A 2D sheet of Si (two layers, parallel, Si over a hollow) was studied in hybrid DFT (HSE06), where its calculated E_gap equals 0.00 eV.
AlGaSb2 in P3m1 (1 + 1 superlattice) was studied in DFT (r2SCAN), where its calculated E_gap equals 0.49 eV.
Within MS2, a 2D sheet of C (two layers, parallel, C over C) is found to have a calculated E_gap of 0.00 eV.
A 2D sheet of Te2V (two layers, turned 180°, Te over V) was studied in DFT (PBE), where its calculated E_gap equals 0.00 eV.
A 2D sheet of BrClPt (two layers, parallel, Br over Cl) was studied in PBE+D3(BJ), where its calculated E_gap equals 0.00 eV.
Within HSEsol, a 2D sheet of SeTeZr (two layers, turned 180°, Te over a hollow) is found to have a calculated E_gap of 0.58 eV.
Within HSE06@PBE, LaLuTa2O8 in P-1 (2 + 2 superlattice) is found to have a calculated E_gap of 5.96 eV.
SrCaH4 in P4/mmm (1 + 1 superlattice) was studied in r2SCAN+D3(BJ), where its calculated E_gap equals 0.61 eV.
Within DFT-LDA, a sheet of InS is found to have a calculated E_gap of 1.68 eV.
Within r2SCAN+D3(BJ), a 2D sheet of GaS (two layers, parallel, S over Ga) is found to have a calculated E_gap of 2.39 eV.
MoSSeTe2W in P3m1 (2 + 2 superlattice) was studied in HSE06@PBE, where its calculated E_gap equals 0.65 eV.
HgSeTeZn in P3m1 was studied in PBE+D3(BJ), where its calculated E_gap equals 0.00 eV.
A 2D sheet of FeI2 was studied in DFT-LDA, where its calculated E_gap equals 0.00 eV.
Within WC, AlBP2 in P3m1 is found to have a calculated E_gap of 0.30 eV.
AlAu2O4Pb in P-3m1 (1 + 1 superlattice) was studied in TPSS, where its calculated E_gap equals 0.00 eV.
Within PBE0, Pb3CdS4 in R-3m is found to have a calculated E_gap of 1.63 eV.
Al2AsBi in P-4m2 was studied in PBE0 (remark: doubtful: the k-mesh, or the interpolation on it, may be too coarse), where its calculated E_gap equals 1.37 eV.
Within rSCAN, CHfN2NbZr in P4/mmm (1 + 1 superlattice) is found to have a calculated E_gap of 0.00 eV.
AsBaP in P6/mmm (1 + 1 superlattice) was studied in SCAN, where its calculated E_gap equals 0.00 eV.
A 2D sheet of InTe was studied in PBE+D3(BJ), where its calculated E_gap equals 1.68 eV.
A 2D sheet of Se2W (two layers, turned 180°, Se over W) was studied in DFT (r2SCAN), where its calculated E_gap equals 1.52 eV.
AgCuIn2Se4 in I-4 was studied in AM05, where its calculated E_gap equals 0.00 eV. Experiment gives AgCuIn2Se4 (alloy, I-42d) a band gap of 1.14 eV (film, optical absorption).
BrF2La2Sb in P4mm was studied in DFT (r2SCAN), where its calculated E_gap equals 0.35 eV.
AlGaN2 in P3m1 (2 + 2 superlattice) was studied in PBE0@PBE, where its calculated E_gap equals 4.77 eV.